Calculated properties

According to HSE06, Pd₁₂Re (Im3̄) has a bulk modulus of 166 GPa.
According to PET-OMat-S (machine-learned potential), CoAlF₆ (R3̄) has a bulk modulus of 34 GPa.
At the PBEsol level, Zr₂GeC MAX phase (P6₃/mmc) shows a bulk modulus of 155 GPa.
At the optB88-vdW level, MnSi (Pm-3m) shows a bulk modulus of 220 GPa. As measured, MnSi (P213) has a bulk modulus of 164 GPa.